First-principles data

crystal, space group, case, method, remark, result, observed
Sn3Pt2S8Se2, P3m1, -1.5% strain applied along the [11-20] axis, DFT-LDA, doubtful: it relaxed to a cell whose proportions differ from the given one's by over 8%, "energy relative to the unstrained cell 1.771 meV/atom; uniaxial stress, positive in tension -1.900 GPa", -
ordered Cs0.5K0.5MgSb0.5As0.5, Imm2, -, PET-OMat-S+D3(BJ) (machine-learned potential), -, formation energy -0.61 eV per atom, -
ordered Sn0.5Si0.5S2, I-4, -, r2SCAN meta-GGA, -, bulk modulus 22 GPa, -
Hf2NbNi6Ga3, Immm, -, DFT (PBEsol), -, density of states within about 0.4 eV of the Fermi level 0.667 states/eV per atom; highest zone-centre vibration of the computed cell 232.3 cm⁻¹, -
CSi9, Imm2, -, PET-OMAD-S (machine-learned potential), -, elastic Debye temperature 621.4 K, -
KGeP, P63mc, -, PBEsol+D3, -, electron effective mass 0.29 electron masses, -
δ-AuSn, P63/mmc, +0.5% strain applied along the [11-20] axis, HSE06 hybrid DFT, "doubtful: differences from other cells or methods may come from unequal k-meshes, smearings or other settings; without LO-TO splitting", highest zone-center phonon 158 cm⁻¹, -
2H-WSe2, P63/mmc, +1.5% shear strain between [11-20] and [0001], GFN1-xTB (tight binding), -, theoretical smallest direct gap 1.970 eV, "unstrained WSe2 (2H, P63/mmc): smallest direct gap 1.73 eV"
InGaAlP3, P3m1, +1% biaxial strain in the (0001) plane, r2SCAN meta-GGA, -, volume 22.4 Å³ per atom, -
NiAu4Li, P4/mmm, -, r2SCAN meta-GGA, -, formation energy -0.14 eV per atom, -
WC-type NbN, -, "under uniaxial strain of -3% in the [11-20] direction, other dimensions fixed", AM05, without LO-TO splitting, highest zone-center phonon 578 cm⁻¹, -
Nb2Ag, Fmmm, -, HSE06 hybrid DFT, -, volume 17.6 Å³ per atom, -
TaVCN, Imm2, -, MACE-MPA-0 (machine-learned potential), -, lowest optical phonon at the zone centre (negative if imaginary) 126.1 cm⁻¹, -
Ta2WGeSi5, C2, -, rVV10, -, density of states within about 0.2 eV of the Fermi level 0.245 states/eV per atom, -
ordered Ga0.2Al0.8N, I-4, under an applied pressure of 2.5 GPa, rMS-RPBEl, -, theoretical band gap 3.61 eV, -
YCu4Ga2, I4/mmm, -, r2SCAN meta-GGA, -, volume 14.6 Å³ per atom, -
BaMo2O4, I41/amd, at the lattice parameters of CaMo2O4, r2SCAN0, -, theoretical band gap 3.08 eV, -
Mg3Cd2HgSe6, P3m1, at the lattice parameters of Mg3Cd2HgS6, DFT-LDA, -, theoretical smallest direct gap 0.763 eV, -
BeO, P42/mnm, -, r2SCAN+D3(BJ), -, static dielectric constant 6.7, BeO (P63mc): static permittivity 6.8 (ceramic)
LaLuCu2O2Se2, P4mm, -, DFT (PBEsol), -, electron effective mass 0.23 electron masses, -
TaNb2, Fd-3m, -, PET-OMAD-S (machine-learned potential), -, volume 18.1 Å³ per atom, -
Cs2AuAs, Cmcm, (001)-plane biaxial strain: -0.75%, DFT-LDA, doubtful: it relaxed to a cell whose proportions differ from the given one's by over 8%, "energy relative to the unstrained cell 0.644 meV/atom; mean in-plane stress, positive in tension -0.440 GPa", -
NiPTe, P3m1, -, r2SCAN+rVV10, -, density of states within about 0.2 eV of the Fermi level 0.369 states/eV per atom; mean Fermi velocity 7.819 10⁵ m/s, -
Ga2AlN2Sb, P3m1, -, DFT (PBEsol), -, density of states within about 0.4 eV of the Fermi level 0.188 states/eV per atom, -
Ba4N3F, Pm-3m, -, DFT-LDA, -, density of states within about 0.2 eV of the Fermi level 1.244 states/eV per atom, -
NbIr3, Pm-3m, +2% uniaxial strain along [111], DFT (PBEsol), without LO-TO splitting, highest zone-center phonon 179 cm⁻¹, -
Sn2Si3C4Ge, P3m1, -, LAK, -, density of states within about 0.2 eV of the Fermi level 0.082 states/eV per atom, -
LiAgS, Cmme, -, BLYP+D3(BJ), -, theoretical smallest direct gap 2.548 eV, -
layered LiCoO2, R-3m, -, PBEsol+U, -, volume 7.8 Å³ per atom, volume 8.06 Å³/atom (diffraction)
Be2Al2Si2P3N3, P1, -, GW (G0W0 from r2SCAN), -, theoretical band gap 1.93 eV, -
NaCd2ScSe3S, Cm, -, DFT (PBEsol), without LO-TO splitting, highest zone-center phonon 344 cm⁻¹, -
4H-SnS2, -, -2.4% strain applied along the [11-20] axis, HSE06+D3(BJ), -, theoretical band gap 2.00 eV, "unstrained SnS2 (4-layer polytype, P63mc): band gap 2.22 eV (optical absorption)"